| crystal | space group | system | experiment | functional | remark | result |
|---|---|---|---|---|---|---|
| PbCdSb4O12 | P-31m | - | - | PBEsol | - | cell volume per atom 14 Å^3/atom |
| tetragonal Cu1 Ni2 | I4/mmm | (001) plane strained biaxially by +2%, remaining dimensions unchanged | - | MACE-MPA-0 (machine-learned potential) | - | strain energy 9.471 meV atom⁻¹; average in-plane normal stress (+ tensile, − compressive) 6.412 GPa |
| tetragonal F2 Rb4 Se2 Sr1 | P4/mmm | - | - | HSE06+D3(BJ) | - | calculated bandgap energy 2.0 eV |
| cubic Fe1 Ga6 In6 Lu4 | Im3̄m | - | - | PBE | - | E_form -0.3 eV/atom |
| rhombohedral Bi2 In2 Te3 | R3̄m | using the Al₂Bi₂Te₃ cell parameters | - | PBE+D3(BJ) | - | mean NN distance 2.957 Å; average In-site bond length (6 nearest neighbors) 2.959 Å |
| hexagonal B1 Na1 | P6₃/mmc | - | - | PET-OMAD-S (machine-learned potential) | - | cell volume per atom 15 Å^3/atom |
| monoclinic C4 Mo1 N1 V1 W3 | Cm | uniaxial strain ∥ [100]: +2.25% | - | r²SCAN | - | average DOS within approximately ±0.2 eV of the Fermi level 0.143 states/eV per atom; strain energy 12.08 meV atom⁻¹; tension-positive uniaxial stress 16.94 GPa |
| Sr2PtSO6 | I4/m | - | - | HSE06@PBE | - | calculated bandgap energy 3.0 eV |
| orthorhombic Mn1 Pt1 Sr1 | Imma | - | - | PBEsol | not the ground state | cell volume per atom 20 Å^3/atom |
| tetragonal Cd1 Se2 Sn1 | P4/mmm | [001] axis strained by +2.4%, remaining dimensions unchanged | - | PBE | doubtful: the differences between the cells may be largely numerical noise or rounding | average DOS within approximately ±0.2 eV of the Fermi level 0.206 states/eV per atom |
| BaSrAl8 | Cmmm | +0.8% uniaxial strain along [100] | - | SevenNet-0 (machine-learned potential) | - | strain energy 0.123 meV atom⁻¹; tension-positive uniaxial stress 0.207 GPa |
| CrVO4 | Cmcm | on the lattice of CrPO4 | - | HSEsol | - | net magnetic moment μ 0.5 μ_B/atom |
| rhombohedral Mn1 O3 V1 | R3̄ | - | - | PBE | - | maximum spin magnetic moment on a single atom 3.683 μ_B |
| CsCl-type TlI | Pm-3m | - | TlI (Cmcm): band gap 2.87 eV (single crystal, 2 K, polarised reflectance) | HSE06@PBE | - | calculated E_g^dir 2.472 eV |
| Ag3As | P63cm | - | - | PBEsol | - | cell volume per atom 18 Å^3/atom |
| hexagonal Mo1 Se1 Te1 | P6̄m2 | - | - | MS2 | doubtful: it includes the strain energy of another functional's geometry | E_form -0.5 eV/atom |